Computed values

Formula & Space group & System & Functional & Remark & Result & observed \\
\hline
tetragonal Cu$_{2}$HgI$_{4}$ (101) & - & 5.4 Å film & PBEsol & - & conduction band minimum below the vacuum level 3.91 eV & - \\
ordered Si$_{1.5}$Ge$_{1.5}$N$_{4}$ & Pm, #6 & - & PBEsol & - & mean separation ⟨d⟩ between silicon and its 4 closest neighbors 1.750 Å & - \\
rock-salt BrNa (110) & - & 12.6 Å film & HSE06@PBE & - & conduction band minimum below the vacuum level 2.03 eV & BrNa (Fm-3m): electron affinity 0.4 eV (experimental parameter quoted from the review by Poole et al.) \\
ordered Si$_{0.5}$Ge$_{2.5}$N$_{4}$ & I$\bar{4}$, #82 & neutral silicon antisite on the germanium site (site 1 of 2), 28-atom cell, from the pure elements & PBEsol & - & E$_{form}$ -2.27 eV & - \\
Nb2Se3Te & P3m1 & neutral Te-on-Se antisite (site 1 of 3), under +1% of biaxial strain in the (0001) plane, 24-atom cell, from the pure elements & optB88-vdW & doubtful: it includes the strain energy of another functional's geometry & E$_{form}$ 0.71 eV & - \\
MgZr2TiBi2 & Immm & (100) surface, 8.3 Å film & PBEsol & - & density of states within about 0.2 eV of the Fermi energy 0.931 states/eV per atom & - \\
O$_{4}$RhTa & I4$_{1}$md, #109 & - & PBEsol & - & harmonic mean of the directional hole effective masses 1.361 m₀ & - \\
GaSe & - & 2D form & PBE & - & conduction band minimum below the vacuum level 3.27 eV & - \\